[PET-MAD-S 1.6 (machine-learned potential)] orthorhombic ordered Ta0.5Nb0.5As (Imm2): average volume per atom = 17 Å^3/atom
[PET-MAD-S 1.6 (machine-learned potential)] sulvanite-type Cu3NbS4 (P-43m): average volume per atom = 21 Å^3/atom; vs experimental value: volume = 20.80 Å³/atom (294 K, diffraction)